DFT results

| compound | symmetry | case | method | cell volume per atom [Å^3/atom] | expt. |
|---|---|---|---|---|---|
| Pb8S2Se3Te3 | Pmm2 | - | PBE | 32.0 | - |
| InGa3O6 | Cm | at 3 GPa | MACE-MPA-0 (machine-learned potential) | 11.2 | - |
| triclinic SiO2 | P1 | - | PBEsol | 17.3 | volume = 14.74 Å³/atom (diffraction) |
| greenockite (CdS) | - | - | RPBE | 27.1 | volume = 25.12 Å³/atom (diffraction) |
| tetragonal BaSr2Sn3O9 | P4/mmm | +2.4% uniaxial strain along [110] | PBEsol | 13.8 | - |
| trigonal AlBN2 | P3m1 | - | PBE+D3(BJ) | 12.1 | - |
| Cd3ZnSSe3 | Pm | +0.8% biaxial strain in the (001) plane | PBE | 27.5 | - |
| trigonal TaZrN2 | P3m1 | at 4.5 GPa | PBE | 13.9 | - |
| tetragonal Ru4Pt2NiAl7 | P4mm | at 12 GPa | PBEsol | 12.6 | - |
| Mo3CrCN3 | Pm | at 6 GPa | PBEsol | 9.3 | - |
| cubic ordered Al0.25Ga0.75P | P-43m | +2.4% biaxial strain in the (001) plane | PET-MAD-S 1.6 (machine-learned potential) | 20.8 | - |
| monoclinic Ge2SiN4 | Pm | - | PBEsol | 12.0 | - |
| orthorhombic TaW2MoSe8 | Pmm2 | - | PBE+D3(BJ) | 20.1 | - |
| orthorhombic LaCoO3 | Imma | -4.5% biaxial strain in the (010) plane | CHGNet 0.3.0 (machine-learned potential) | 11.7 | unstrained LaCoO3 (Pm-3m): volume = 11.15 Å³/atom (diffraction) |
| rhombohedral ordered ZnS0.8Te0.2 | R3m | - | Stillinger-Weber (force field) | 21.8 | - |
| tetragonal Nb3MoCo12 | P4/mmm | +2% biaxial strain in the (001) plane | PBE | 12.1 | - |